Simulation summary

When zinc-blende InP (space group F$\bar{4}$3m) is calculated with GGA-PBE, the volume is 26.4 Å³ per atom. In experiments on it, the volume is 25.27 Å³/atom (diffraction).
We ran GGA-PBE on CaPbNb$_2$O$_6$ (space group P4/mmm) and found that its density of states within about 0.2 eV of the Fermi level is 0.331 states/eV per atom.
We ran GGA-PBE on GeSi2O6 (space group C222) and found that its density is 2.785 g/cm³, its mean distance to the nearest neighbour is 1.637 Å, its lattice constant a is 5.168 Å, its lattice constant b is 9.104 Å and its lattice constant c is 5.698 Å.
When TaMo (space group Pm$\bar{3}$m) is calculated with optB88-vdW (remark: doubtful), the mean Fermi velocity is 7.860 10⁵ m/s.
We ran HSE06@PBE on SiO2 (space group I41/amd) and found that its computed smallest direct gap is 8.937 eV. In the lab, SiO2 (P42/mnm) shows an optical gap of 8.75 eV (single crystal, 290 K, optical absorption threshold).
When Fe$_5$CoSe$_6$ (space group P$\bar{3}$m1) is calculated with GGA-PBE, the density of states within about 0.4 eV of the Fermi level is 1.105 states/eV per atom, the spin polarisation near the Fermi level is -43.33 % and the largest spin moment on one atom is 2.401 μB.
When V$_3$Mn$_3$Ga$_2$N$_2$ (space group P$\bar{4}$m2) (-1.5% (110) biaxial strain, out-of-plane dimension fixed) is calculated with GGA-PBE, the mean distance to the nearest neighbour is 2.059 Å, the shortest distance from Ga to its first shell of neighbours is 2.644 Å and the longest distance from Ga to its first shell of neighbours is 2.770 Å.
When LaScO$_3$ (space group P3m1) (at p = 1.5 GPa) is calculated with r²SCAN, the computed band gap is 3.99 eV. As measured, LaScO3 (Pnma) at ambient pressure has a band gap of 6.0 eV (onset of optical conductivity).
When CoAu$_3$AgCd$_3$ (space group P4mm) is calculated with WC, the net moment is 0.17 μB per atom.
When MgZnO2 (space group I41/amd) (+1% uniaxial strain along [100]) is calculated with PET-OMAD-S (machine-learned potential), the volume is 9.6 Å³ per atom.
We ran GFN1-xTB (tight binding) on Co$_2$PtNiSi$_4$ (space group Pm) (biaxial ε$_∥$ = +1%, (010) plane) (remark: doubtful: it relaxed to a cell whose proportions differ from the given one's by over 8%) and found that its energy relative to the unstrained cell is 1.165 meV/atom and its mean in-plane stress, positive in tension is 1.554 GPa.
We ran PET-OMat-S (machine-learned potential) on Ga2AlSb3 (space group C2/m) (+2% biaxial strain in the (001) plane) and found that its volume is 24.4 Å³ per atom.
We ran GGA-PBE on NaLaPb2O6 (space group I-42m) and found that its volume is 15.0 Å³ per atom.
We ran GGA-PBE on Cd$_3$BeZnSeTe$_4$ (space group C222) and found that its mean electron mass is 0.09 electron masses.
We ran r2SCAN+rVV10 on TiSSe (space group P-3m1) (remark: doubtful: it includes the strain energy of another functional's geometry) and found that its energy of formation is -1.42 eV per atom.
We ran GGA-PBE on PtNi$_3$Ge$_2$Si$_2$ (space group Pm) (remark: doubtful: it includes the strain energy of another functional's geometry) and found that its energy of formation is -0.40 eV per atom.